hexagonal Ni2Si (space group #189)
functional: PET-OMat-S (machine-learned potential)
V/N: 11 Å3/atom
measured: Ni2Si (P63/mmc): volume = 10.22 Å³/atom (diffraction)

rhombohedral ordered K0.5Li0.5NbO3 (space group #155)
functional: DFT-PBEsol
directionally averaged hole effective mass (harmonic mean): 1.883 mₑ

monoclinic YNbO4 (space group #4), -0.8% (100) biaxial strain
functional: GW (G₀W₀@PBE)
theoretical minimum vertical band gap: 4.132 eV
measured: unstrained YNbO4 (monoclinic fergusonite, C2/c): band gap = 4.55 eV (powder, UV-vis diffuse reflectance)

GeSb2Se2Te2, sheet
functional: HSE06@PBE
remark: doubtful: the step to a band edge, which was taken from another method's bands, may not hold here
E_vac − E_VBM: 5.7 eV

rhombohedral YbPbTe2 (space group #166)
functional: SevenNet-0 (machine-learned potential)
isotropic shear modulus μ (Hill approximation): 18.97 GPa
E_VRH: 47.66 GPa
C11: 56.57 GPa
C12: 17.26 GPa
C13: 23.54 GPa
C33: 51.01 GPa

trigonal ordered In0.375Al0.625N (space group #156)
functional: PET-MAD-S 1.6 (machine-learned potential)
V/N: 12 Å3/atom

tetragonal LaFe2P2 (space group #139)
functional: DFT-PBEsol
c-axis resistivity–mean free path product: 7.849 10⁻¹⁶ Ω m²

ZrTi2PdSi4 (space group Pm), +1.5% biaxial strain in the (010) plane
functional: revPBE
D(E) averaged from about 0.2 eV below to about 0.2 eV above EF: 0.659 states/eV per atom